Q: What does hybrid DFT (HSE06) give for NaV3O8 in P21/m?
A: The volume is 13 Å³ per atom.
Experimentally, NaV3O8 (P21/m) has a volume of 14.65 Å³/atom (diffraction).